First-principles data

formula; space group; experiment; method; result
tetragonal SrZnC2N4; No. 142; -; r2SCANh; "computed least direct gap 4.88 eV; density 3.78 g/cm³"
Na3LiMg4Al2(PO4)6; C2; -; hybrid DFT (HSE06); computed least direct gap 7.06 eV
rhombohedral Sn2SbTe2; No. 160; -; hybrid DFT (HSE06); computed least direct gap 0.18 eV
tetragonal CaSrO2; No. 123; -; DFT (r2SCAN); computed least direct gap 3.86 eV
rutile germanium dioxide; No. 136; band gap = 4.68 eV (rutile, 10 K, optical absorption); DFT (r2SCAN); computed least direct gap 2.52 eV
orthorhombic In4TeSe2; No. 58; -; hybrid DFT (HSE06); computed least direct gap 0.30 eV
trigonal InS9; No. 147; -; hybrid DFT (HSE06); "computed least direct gap 2.86 eV; density 2.22 g/cm³; energy above competing phases 96 meV/atom"
Ag2CdSiTe3S; Cm; -; hybrid DFT (HSE06); computed least direct gap 1.27 eV